r2SCAN predicts that Co15Ni8B6 (Fm-3m, no. 225) has a cell volume per atom of 9.6 Å³/atom.
PBE with harmonic transition-state theory and trapping gives H in Cu with 100 ppm Ti at 290 °C a log₁₀ of the gas permeability in mol/(m·s·Pa^(1/2)) of -14.08.
r2SCAN+D4 predicts that AcCBr (C2/m, no. 12) has a cell volume per atom of 27.3 Å³/atom.
HSE06 gives NH4Ge3O4(BO4) (P-1) a calculated band-gap energy of 5.30 eV.
r2SCAN+rVV10 predicts that Zr5Te4 (I4/m, no. 87) has a cell volume per atom of 25.1 Å³/atom. When it is measured, the volume is 24.74 Å³/atom (293 K, diffraction).
r2SCAN gives the CaLuPt2 (331) surface (Fm-3m, no. 225) a surface energy per unit area of 1.08 J/m^2.
PBE gives BaLaBi (I4/mmm, no. 139) a cell volume per atom of 40.4 Å³/atom.
HSE (33% exact exchange) defect energies in mass action predicts that Tl-doped SnO (10^17.5 cm⁻³) grown at 400 °C with an anion share of 1 (remark: an upper limit) has a log10 of the number of compensating elementary charges per cm³ of 12.
HSE06 gives RbI3 (Pnma, no. 62) a calculated min. direct gap of 2.69 eV.
r2SCAN predicts that SrLaCu4 (P6/mmm, no. 191) has a cell volume per atom of 21.5 Å³/atom.
PET-MAD gives the (10-11) surface of NaRu6P4 (P-6m2) a transition-state energy ETS for dissociative adsorption of N2 (ML force field for both relaxation and energies) of 0.36 eV, a ΔE_ads of undissociated N2 (relaxed and computed with an ML potential) of -1.09 eV and a machine-learned force field (MLFF) energy of side-by-side N2 dissociation products at MLFF-optimized geometries of -0.28 eV.
HSE (33% exact exchange) defect energies in mass action predicts that Hg-doped AlSb (10^20.4 cm⁻³) grown at 900 °C with an anion share of 0.95 has a base-10 logarithm of the hole concentration per cm³ of 20.15 and a supersaturation Δμ of 0.271 eV.
the learned potential PET-MAD, at its own relaxed structure and not DFT's predicts that Na2ZnF4 (Fd-3m, no. 227) has a MLIP-relaxed volume of 12.93 Å³/atom, a ML-potential energy of formation for structures optimised with the same potential of -2.805 eV/atom and a MLIP energy above competing phases (MLIP-relaxed structures) of 38 meV atom⁻¹.
r2SCAN predicts that Zn-doped GaSb (10^19.33 cm⁻³) grown at 700 °C with an anion share of 1 has a base-10 logarithm of the hole concentration per cm³ of 19.33, a log10 of the number of compensating elementary charges per cm³ of 15.19 and a supersaturation Δμ of -0.855 eV.
LDA predicts that Ba3PdO (Pnma) (compare: mixture) has a volume in the local-density approximation of 27.40 Å³/atom and a LDA-calculated formation enthalpy ΔHf at 0 K of -1.367 eV/atom.
r2SCAN predicts that Cs2Zn3S4 (Ibam, no. 72) has an E_f of -1.17 eV/atom.
r2SCAN+rVV10 predicts that Li2BaI4 (Cccm, no. 66) has a density of 4.25 g/cm^3, an energy above the lowest-energy combination of other phases of 25 meV atom⁻¹ and an atomization energy per atom of 3.27 eV/atom.
r2SCAN gives RbBa2TaO5 (I4/mcm, no. 140) a cell volume per atom of 19.1 Å³/atom.
r2SCAN gives the ordered Hf0.5Ti0.5N (10-14) surface (R-3m, no. 166) a work function φ of 2.35 eV.
r2SCAN predicts that N_O in ZnPtV2O8 (C2/m, no. 12) has an acceptor-related photoluminescence bandwidth (room temperature) of 0.51 eV and a defect Huang-Rhys factor S of 5.5.
r2SCAN (on a learned potential's structures, which DFT didn't relax again where its forces were small, with any size correction from that potential's own relaxations) gives Tl2CaO4 (Fd-3m, no. 227) (ion: Ca, by: vacancy, directions: 1) a migration barrier for vacancy-mediated Ca diffusion of 0.46 eV.
r2SCAN+rVV10 predicts that Zn2Ga2S5 (C2, no. 5) has a cell volume per atom of 20.4 Å³/atom.
PBE predicts that BaLaAu (Cmcm, no. 63) has a cell volume per atom of 39.6 Å³/atom.
optB86b-vdW gives Sc2BI2 (R-3m) an E_f of -0.79 eV/atom.
r2SCAN+rVV10 gives K2BaO2 (P-4m2, no. 115) a density of 3.60 g/cm^3, an energy above the lowest-energy combination of other phases of 163 meV atom⁻¹ and an atomization energy per atom of 3.65 eV/atom.
r2SCAN gives the (10-1) surface of Mg3Co2O6 (C2/m) (no spin) an ionization energy of 4.48 eV.
r2SCAN predicts that Li2BaCaH6 (P4/mmm) has a high-frequency dielectric constant of 4.63, a lowest zone-centre optical mode frequency of 40 cm-1 and a wavenumber of the highest vibrational mode at the Brillouin zone center with TO–LO splitting of 1416 cm-1.
r2SCAN predicts that LaRhP (I4_1md, no. 109) has a density of 7.35 g/cm^3, an energy above the lowest-energy combination of other phases of -20 meV atom⁻¹, an atomization energy per atom of 5.65 eV/atom and a density of states at the Fermi level of 0.49 per eV per atom.
r2SCAN predicts that MgBeNH (P3m1, no. 156) has a calculated min. direct gap of 4.49 eV.
golden-rule ionisation rates on PBE orbitals with energies matched to HSE06 gives 0.5 µm of AlInAs2, doped to 5e16 cm⁻³ a threshold energy for electron-initiated impact ionization of 3.35 eV.
r2SCAN+rVV10 gives K2Ag2Mg3Br10 (C2/m) a density of 4.30 g/cm^3, an energy above the lowest-energy combination of other phases of 40 meV atom⁻¹ and an atomization energy per atom of 3.12 eV/atom.
r2SCAN gives W3B2 (Cmmm, no. 65) a density of 16.53 g/cm^3, an energy above the lowest-energy combination of other phases of 22 meV atom⁻¹ and a density of states at the Fermi level of 0.39 per eV per atom.